Volume: calculated and measured

CaFCl (P4/nmm): calculated: optB88-vdW 17.25 Å³/atom; DFT (PBE) 17.64 Å³/atom; DFT-LDA 15.79 Å³/atom | measured: 17.23 Å³/atom (diffraction)
LaZnB5O10 (P21/c): calculated: DFT (r2SCAN) 9.36 Å³/atom | measured: 9.43 Å³/atom (295 K, diffraction)
Tl2Fe3S4 (Ibam): calculated: DFT (r2SCAN) 21.6 Å³/atom | measured: 21.13 Å³/atom (diffraction)
C6H12Cl2HgN4O3 (P-1): calculated: SevenNet-0+D3(BJ) (machine-learned potential) 10.48 Å³/atom; HSE06+D3 10.64 Å³/atom; rVV10 10.52 Å³/atom | measured: 10.76 Å³/atom (294 K, diffraction)
Magnéli phase W10O29: calculated: hybrid DFT (HSE06) 13.69 Å³/atom; DFT-LDA 13.52 Å³/atom; DFT (r2SCAN) 13.82 Å³/atom | measured: 13.67 Å³/atom (diffraction)
TlCdBr3 (Pnma): calculated: hybrid DFT (HSE06) 31.69 Å³/atom; DFT (PBEsol) 29.1 Å³/atom; DFT (r2SCAN) 30.6 Å³/atom | measured: 29.86 Å³/atom (diffraction)
Ag6GeO4(SO4) (I41/amd): calculated: DFT (r2SCAN) 13.92 Å³/atom; hybrid DFT (HSE06) 14.57 Å³/atom; DFT (PBEsol) 13.53 Å³/atom | measured: 14.42 Å³/atom (diffraction)
C8H8N2O4 (P-1): calculated: r2SCAN+rVV10 9.03 Å³/atom | measured: 9.86 Å³/atom (298 K, diffraction)